First-principles data

Formula & Space group & Case & Method & Remark & Result & measured \\
\hline
AlB2-type CaSi$_{2}$ & - & at 5 GPa & MACE-MPA-0 (machine-learned potential) & - & average volume per atom 19.0 Å3/atom & CaSi2 (P-3m1) at ambient pressure: volume 22.25 Å³/atom (diffraction) \\
β′-MoO$_{3}$ & - & -2% biaxial strain in the (001) plane & CHGNet 0.3.0 (machine-learned potential) & doubtful & E$_{strained}$ − E$_{unstrained}$ 2.997 meV per atom; mean biaxial stress (tension positive) -1.207 GPa & - \\
Al$_{2}$AsBP$_{2}$ & #119 & - & PBEsol on HSE06 bands+SOC & - & isotropic average of the electron mobility at T = 300 K 429.4 cm²/(V s); ab-plane electron mobility μ$_{e}$ at T = 300 K 598.3 cm²/(V s); electron mobility along the c axis at 300 K 91.78 cm²/(V s); electron mobility at 300 K averaged over directions in the strained plane 598.3 cm²/(V s); cross-plane electron mobility (normal to the strained plane, 300 K) 91.78 cm²/(V s); orientation-averaged mobility of holes at 300 K 428.9 cm²/(V s) & - \\
In5GaAsPSb4 & Cm & +0.5% uniaxial strain along [100] & PET-MAD-S 1.6 (machine-learned potential) & - & average volume per atom 31.1 Å3/atom & - \\